DFT results

Compound; Space group; experiment; Theory; Atomic volume [Å3/atom]
Be4SnS4; P3m1; -; r2SCAN+rVV10; 15.8
CaMg5Bi3; C2/c; -; r²SCAN; 28.4
LaYIrO5; C2/m; -; r²SCAN; 14.6
Ti2Te3 (titanium telluride); Pbcn, orthorhombic; -; r2SCAN+rVV10; 25.6
Y2Zn2Se5 (yttrium zinc selenide); I-4m2, tetragonal; -; r2SCAN+rVV10; 25.8
Sc2Hf4O11 (scandium hafnium oxide); Amm2, orthorhombic; -; r²SCAN; 10.9
BaMoAgP3 (barium molybdenum silver phosphide); Pm, monoclinic; -; r²SCAN; 22.2
Ge1 Mn1 O5 Sr1; Pbam, orthorhombic; -; r2SCAN+U; 11.6
Ba5 C2 Cu1 O2; P2/m, monoclinic; -; r²SCAN; 25.6
S6O18; R-3; S6O18 (Pna21): volume = 14.49 Å³/atom (diffraction); r2SCAN+D4; 14.2
Cd2BeO3 (cadmium beryllium oxide); Cmc21, orthorhombic; -; r²SCAN; 12.1
BOF (boron oxyfluoride); Cc, monoclinic; -; r2SCAN+rVV10; 11.0